DFT results

At the LDA level, Li2CdSiTe4 (space group I-42m, tetragonal) shows a lowest optical phonon at the zone centre (negative if imaginary) of 35.53 cm⁻¹.
At the r2SCAN level, Ga3NAs2 (space group Pmm2, orthorhombic) shows a lattice constant a of 3.737 Å, a lattice constant b of 11.30 Å, a lattice constant c of 5.215 Å, a density of 5.623 g/cm³ and a mean distance to the nearest neighbour of 2.177 Å.
According to optB86b-vdW, ε-Cu3Sn (space group Pmmn, orthorhombic) (shear strain of +4.5% between the [010] and [100] directions) has a density of states within about 0.2 eV of the Fermi level of 0.267 states/eV per atom, an energy relative to the unstrained cell of 5.173 meV/atom and a shear stress of 2.515 GPa.
According to HSE06, CsRb5Au2C8N8 (space group P1) has an electron effective mass of 1.25 m_e.
According to r2SCAN, Al3GaP2As2 (space group Amm2, orthorhombic) has a calculated band gap of 1.59 eV.
At the PET-MAD-S 1.6 (machine-learned potential) level, T′-lanthanum cuprate (space group I4/mmm, tetragonal) ((110)-plane biaxial strain: +3%) shows a volume of 14.9 Å³/atom. In experiments on unstrained La2CuO4 (Cmce), the volume is 13.58 Å³/atom (diffraction).
According to HSEsol, Sr2MnCdO2Se2 (space group Cm, monoclinic) has a volume of 21.6 Å³/atom.
At the PET-OMat-S (machine-learned potential) level, yttrium tantalum boride (YTaB4) (space group P6/mmm, hexagonal) (remark: without LO-TO splitting) shows a highest zone-center phonon of 748 cm-1.
At the LDA level, intermetallic MgNbPt2 (space group P4/mmm, tetragonal) shows a volume of 15.2 Å³/atom.
At the PBEsol+D3(BJ)-ATM level, potassium rubidium yttrium iodide (KRb2YI6) (space group R-3, rhombohedral) (remark: doubtful: it relaxed to a cell whose proportions differ from the given one's by over 8%) shows a hole mass (harmonic mean over directions) of 0.758 m_e, an elastic constant C11 of 24.53 GPa, an elastic constant C12 of 14.58 GPa, an elastic constant C13 of 8.42 GPa, an elastic constant C33 of 11.26 GPa and an elastic constant C44 of 1.07 GPa.
According to HISS, CsRbSn2O3 (space group R-3m) (-0.8% biaxial strain in the (10-10) plane) (remark: without LO-TO splitting) has a highest zone-center phonon of 734 cm-1.
According to r²SCAN+D3(BJ), InAlSe2Te (space group Cm, monoclinic) ((001)-plane biaxial strain: -0.8%) (remark: without LO-TO splitting) has a highest zone-center phonon of 328 cm-1.
According to PBEsol, iron cobalt nickel boride (FeCo2NiB2) (space group Fmm2, orthorhombic) has a magnetic moment of 0.65 μB/atom.
According to PBEsol, gallium aluminum nitride (GaAl2N3) (space group P-3m1, trigonal) (4 GPa) has a volume of 8.5 Å³/atom.
At the PET-MAD-S 1.6 (machine-learned potential) level, SrCaNCl (space group R-3m, rhombohedral) shows a volume of 21.1 Å³/atom.
According to PBEsol, HfGe3Zr4N2 (space group Fmmm, orthorhombic) (remark: without LO-TO splitting) has a highest zone-center phonon of 613 cm-1.